With PBE, we obtain for chalcopyrite CdSiAs2 (I-42d) a calculated E$_{g}$ (direct) of 0.375 eV. Measurements on it find a band gap of 1.55 eV (chalcopyrite, at Γ). With PW91, we obtain for rock-salt MgSe (Fm-3m) (at 4.5 GPa) a calculated E$_{g}$ (direct) of 2.875 eV. When MgSe (zinc blende, F-43m) at ambient pressure is measured, the band gap is 4.05 eV (300 K). Calculations on antifluorite Li2S (Fm-3m) (at 5 GPa) with GW (G0W0@PBE) yield a calculated E$_{g}$ (direct) of 6.612 eV. With LDA, we obtain for antifluorite Rb$_{2}$Se (Fm-3m) (-0.75% biaxial strain in the (001) plane) a calculated E$_{g}$ (direct) of 2.297 eV. Calculations on antifluorite Li$_{2}$Te (+2.4% uniaxial strain along [111]) with GW (G0W0@PBE) yield a calculated E$_{g}$ (direct) of 4.508 eV. With r2SCAN, we obtain for N$_{2}$SiZn (R3m) (-4.5% biaxial strain in the (0001) plane, other dimensions held) a calculated E$_{g}$ (direct) of 1.560 eV. With PBE, we obtain for Al$_{2}$AsGaSb$_{2}$ (I-4m2) a calculated E$_{g}$ (direct) of 0.369 eV. Calculations on the magnesium zinc oxide MgZnO$_{2}$ (R-3m) (+4.5% biaxial strain in the (0001) plane, other dimensions held) with HSE06@PBE yield a calculated E$_{g}$ (direct) of 3.956 eV. Measurements on MgZnO2 (alloy, P63mc) find a band gap of 4.5 eV (film). Calculations on the scandium gallium nitride ScGaN$_{2}$ (R-3m) with GW (G0W0@PBE) yield a calculated E$_{g}$ (direct) of 4.021 eV. With PBE0, we obtain for YGaN2 (P-4m2) a calculated E$_{g}$ (direct) of 3.710 eV. Calculations on the gallium aluminum arsenide GaAl$_{3}$As$_{4}$ (R3m) (on the lattice of InAl3As4) with HSE06+D3(BJ) yield a calculated E$_{g}$ (direct) of 1.746 eV. When unstrained Ga0.25Al0.75As (alloy, F-43m) is measured, the smallest direct gap is 2.42 eV (300 K, Schottky barrier photoresponse). With LAK, we obtain for the lithium scandium sulfide LiScS$_{2}$ (R-3m) (+2.25% uniaxial strain along [1-100], other dimensions held) a calculated E$_{g}$ (direct) of 2.998 eV. Calculations on the indium aluminum nitride InAl$_{2}$N$_{3}$ (I-4m2) with HSE06@PBE yield a calculated E$_{g}$ (direct) of 2.914 eV. Calculations on AlGa$_{2}$NP$_{2}$ (Imm2) with r2SCAN yield a calculated E$_{g}$ (direct) of 0.752 eV. With PBEsol, we obtain for zinc-blende AlP (F-43m) (+1.6% biaxial strain in the (110) plane) a calculated E$_{g}$ (direct) of 2.804 eV. Experimentally, unstrained AlP (F-43m) has a smallest direct gap of 3.62 eV. Calculations on calcite CCaO$_{3}$ with PBE0@PBE yield a calculated E$_{g}$ (direct) of 8.154 eV. Calculations on the zinc selenide ZnSe with HSE06@PBE yield a calculated E$_{g}$ (direct) of 2.371 eV. Experimentally, it has a band gap of 2.8 eV (0 K). With PBEsol, we obtain for GeN$_{2}$Zn (R-3m) (+0.5% biaxial strain in the (0001) plane) a calculated E$_{g}$ (direct) of 1.008 eV. Measurements on unstrained GeN2Zn (orthorhombic, Pna21) find a band gap of 3.3 eV. Calculations on the indium phosphide InP with PBE+D3(BJ) yield a calculated E$_{g}$ (direct) of 0.561 eV. In the lab, it shows a band gap of 1.35 eV (cubic (-43m)). Calculations on antiperovskite Sr3NSb (Pm-3m) (+1.6% biaxial strain in the (111) plane) with WC yield a calculated E$_{g}$ (direct) of 0.228 eV. In experiments on Sr3NSb (Pm-3m), the optical gap is 1.15 eV (at an unstated temperature, by diffuse reflectance, on a powder). Calculations on the magnesium oxide MgO (+3% shear strain between [001] and [110]) with PBEsol yield a calculated E$_{g}$ (direct) of 4.513 eV. In the lab, unstrained MgO (Fm-3m) shows a band gap of 7.6 eV. With GW (G0W0@PBEsol), we obtain for BInPSb (P3m1) a calculated E$_{g}$ (direct) of 1.006 eV. With HSE06, we obtain for the yttrium thallium selenide YTlSe$_{2}$ (R-3m) a calculated E$_{g}$ (direct) of 2.622 eV. With GW (G0W0@PBE), we obtain for cubic F6NaRb2Rh (Fm-3m) (cell parameters taken from K2NaRhF6) a calculated E$_{g}$ (direct) of 5.716 eV.